DFT results

* CoBiO3 (Pm-3m, No. 221): DFT (r2SCAN) largest spin moment on one atom 0.000 μB, density of states within about 0.2 eV of the Fermi level 0.169 states/eV per atom; vs observed: CoBiO3 (tetragonal, P4mm): ordered moment 2.93 μB (for Co, 300 K)
* C22H10Cl4N2 (P-1), at 3 GPa: r²SCAN+rVV10 volume 10.3 Å³/atom; vs observed: C22H10Cl4N2 (P-1) at ambient pressure: volume 12.57 Å³/atom (174 K, diffraction)
* CuCo2Ni (I-4m2, No. 119): DFT-PBEsol density of states within about 0.2 eV of the Fermi level 1.132 states/eV per atom, mean Fermi velocity 2.494 10⁵ m/s, spin polarisation near the Fermi level -71.24 %, largest spin moment on one atom 1.655 μB, magnetocrystalline anisotropy (positive for an easy axis) -0.015 meV/atom, magnetocrystalline anisotropy per volume (positive for an easy axis) -0.224 MJ/m³
* PdS2Br6 (P-1, No. 2), at the lattice parameters of PdSe2Br6: HSEsol (remark: doubtful) hole mass (harmonic mean over directions) 1.258 m_e
* C24H12Cl4N4O2S8 (P-1, No. 2): r²SCAN+D3(BJ) volume 12.7 Å³/atom; vs observed: volume 13.26 Å³/atom (293 K, diffraction)
* Mn2CoAl (F-43m, No. 216), ε_biax = -1.5% in the (110) plane: N12 (remark: doubtful) net magnetic moment 0.50 μB/atom; vs observed: unstrained Mn2CoAl (F-43m): saturation moment per atom 0.5 μB (polycrystal, 5 K, SQUID magnetometry)
* ZrNi2Ge3 (I4/mmm): PET-OMat-S (machine-learned potential) volume 15.7 Å³/atom
* Mg4MnPd5 (P4/mmm): SevenNet-l3i5 (machine-learned potential) (remark: not the ground state) shear modulus (Hill average) 28.23 GPa, Young's modulus (Hill average) 78.52 GPa, elastic constant C11 148.4 GPa, elastic constant C12 97.85 GPa, elastic constant C13 112.0 GPa, elastic constant C33 138.9 GPa
* Ga5N2PSb2 (R3m, No. 160), 2.5 GPa: DFT (r2SCAN) density of states within about 0.2 eV of the Fermi level 0.130 states/eV per atom
* Co3Pt2Cu (C2/m), -1.5% biaxial strain in the (001) plane: DFT (r2SCAN) volume 12.5 Å³/atom
* LiNi5 (P-62m, No. 189): PBEsol+DMFT largest lasting moment of a d shell in the paramagnet 0.340 μB, largest instantaneous moment of a d shell 1.022 μB, mass enhancement of the quasiparticles 2.312
* ZrNb2Ti3Ge2Si (Amm2, No. 38), ε_biax = +2.4% in the (010) plane: DFT (LDA) density of states within about 0.2 eV of the Fermi level 0.364 states/eV per atom
* Fr3Cs2AgSbP (R3m): PET-MAD-S 1.6 (machine-learned potential) volume 44.3 Å³/atom
* Zr2HfS2Se4 (P3m1, No. 156), ε_biax = +1.5% in the (0001) plane: rev-vdW-DF2 onset of strong absorption (10 per μm) 1.354 eV, reflectance at 589 nm 43.62 %, refractive index at 589 nm 3.337, extinction coefficient at 589 nm 2.206, refractive index at 193 nm 1.660, extinction coefficient at 193 nm 1.821
* Pd8SbP2 (C2/m), -0.75% biaxial strain in the (100) plane: DFT (LDA) calculated band gap 0.00 eV
* wurtzite beryllium oxide: DFT-PBEsol (remark: without LO-TO splitting) highest zone-center phonon frequency 871 cm-1; vs observed: highest zone-centre phonon 1097 cm⁻¹ (bromellite, Raman)
* PtSeO4 (Cmcm, No. 63): DFT (LDA) mean electron effective mass 0.53 m_e
* C4H12I4N2 (P-1, No. 2), 6 GPa: DFT (r2SCAN) lowest optical phonon at the zone centre (negative if imaginary) 53.26 cm⁻¹
* Hf2ZrV3N6 (P-62m): TPSS volume 10.3 Å³/atom
* Ta2Co (I4/mcm, No. 140), ε_biax = +2% in the (110) plane: EAM (force field) volume 16.1 Å³/atom; vs observed: unstrained Ta2Co (I4/mcm): volume 15.49 Å³/atom (diffraction)
* Cr4AgZnO8 (F-43m, No. 216): r²SCAN+rVV10 volume 10.7 Å³/atom
* C6H6O4 (P2_1, No. 4), 2 GPa: rVV10 volume 8.3 Å³/atom; vs observed: C6H6O4 (P21) at ambient pressure: volume 9.73 Å³/atom (173 K, diffraction)
* ReRh5Ni2 (I4/mmm): DFT (r2SCAN) density of states within about 0.2 eV of the Fermi level 1.027 states/eV per atom, spin polarisation near the Fermi level -21.49 %, largest spin moment on one atom 0.741 μB
* H2CdF4 (C2/m), at 5 GPa: TASK hole mass (harmonic mean over directions) 2.842 m_e
* PbTaNO2 (P4mm, No. 99): SCAN volume 13.8 Å³/atom
* ZnTe (P-3m1): rev-vdW-DF2 elastic constant C13 6.42 GPa, elastic constant C33 31.17 GPa, elastic constant C44 5.96 GPa, Poisson's ratio (Hill average) 0.268; vs observed: ZnTe (F-43m): Poisson's ratio 0.31
* TeAsI (C2/m, No. 12): vdW-DF calculated smallest direct gap 0.868 eV
* Li8TeSe3O16 (P2): DFT-PBEsol median energy of the optical transitions 8.907 eV
* C10H8N2 (P2_1/c, No. 14), uniaxial strain ε = +1% along [001]: HSE06+D3 longest distance from N to its first shell of neighbours 1.169 Å
* Al3Te2Se2 (C2/m, No. 12): DFT (r2SCAN) lattice constant a 12.75 Å, lattice constant b 3.855 Å, lattice constant c 6.821 Å, density 4.950 g/cm³, mean distance to the nearest neighbour 2.610 Å, β of the conventional cell 98.58 °
* MnCoPtAl (F-43m), +1% biaxial strain in the (110) plane: OFR2 net magnetic moment 1.25 μB/atom
* Zr8Ir5RhFe2 (Cm, No. 8): DFT-PBEsol volume 17.4 Å³/atom